Simulation summary

When Er2AsBr2 (P-3m1, no. 164) is calculated with r2SCAN+D4, the exfoliation energy (E_exf) is 10.12 meV Å⁻².
When a CaPd5Ge2(001) slab (I4/mmm, no. 139) is calculated with DFT (r2SCAN), the specific surface energy is 0.91 J/m².
We ran DFT (r2SCAN) on an Ag8In3(31-2) slab (C2/m, no. 12) and found that its specific surface energy is 0.74 J/m².
We ran DFT (r2SCAN) on a Zr2NiCu(10-1) slab (P21/m, no. 11) (spin-restricted) and found that its workfunction is 3.63 eV.
We ran DFT (r2SCAN) on a TiFeCo4Si2(113) slab (P4/mmm, no. 123) and found that its specific surface energy is 2.61 J/m².
We ran hybrid DFT (HSE06) on Ho3ScO6 (R-3) (remark: 4f levels left out) and found that its theoretical energy gap is 6.09 eV.
We ran DFT (r2SCAN) on the (100) surface of tulameenite (FePt2Cu) and found that its specific surface energy is 2.15 J/m².
We ran r2SCAN+rVV10 on Ba2AlTe4 (P21/m, no. 11) and found that its magnetic moment is 0.00 μB per atom.
When rutile tin dioxide (spin-restricted) is calculated with r2SCAN+U, the mean atomic volume is 12.1 Å³/atom. Experiment gives SnO2 (P42/mnm) a volume of 11.91 Å³/atom (diffraction).
We ran DFT (r2SCAN) on Na3Ca3AlP4 (P63mc, no. 186) and found that its mean atomic volume is 23.2 Å³/atom. Measurements on it find a volume of 23.24 Å³/atom (200 K, diffraction).
When the (100) surface of monoclinic NiP2 (C2/c) (no spin) is calculated with DFT (r2SCAN), the specific surface energy is 0.94 J/m².
When Zr2VAl3 (R-3m, no. 166) is calculated with DFT (r2SCAN), the formation energy is -0.53 eV per atom.